PBEsol run on gallium aluminum arsenide GaAl3As4 (P-3m1), -1.2% biaxial strain in the (11-20) plane finished: average DOS within approximately ±0.2 eV of the Fermi level = 0.291 states/eV per atom, E(ε) − E(0) = 2.166 meV per atom, mean in-plane normal stress in the tension-positive convention = -1.577 GPa
r2SCAN run on scandium indium yttrium nitride ScIn2YN4 (P3m1) finished: lowest ω_opt(Γ) (< 0 if imaginary) = 76.69 cm^-1
PBEsol run on zinc gallium aluminum oxide Zn2GaAl3O8 (Cm) (remark: doubtful) finished: mh* (harmonic average over directions) = 1.494 m_0
WC run on titanium tungsten germanide TiWGe2 (Pmm2) finished: ΔEf = -0.16 eV/atom
MACE-MPA-0 (machine-learned potential) run on PdPtGeSi (Pmc2_1) finished: volume per atom = 15.8 Å3/atom
PBEsol run on intermetallic Fe2IrPt3Ni2 (Pmmm) finished: average DOS within approximately ±0.2 eV of the Fermi level = 0.875 states/eV per atom, spin polarization around the Fermi energy = -17.71 %, maximum spin magnetic moment on a single atom = 3.016 μ_B
r2SCAN run on intermetallic MnGa (P2_13) (remark: doubtful: it includes the strain energy of another functional's geometry) finished: ΔEf = -0.07 eV/atom
PET-MAD-S 1.6 (machine-learned potential) run on barium yttrium indium selenide Ba2YInSe5 (Cmc2_1), +1% biaxial strain in the (001) plane finished: volume per atom = 30.7 Å3/atom; vs experiment: unstrained Ba2YInSe5 (Cmc21): volume 29.37 Å³/atom (153 K, diffraction)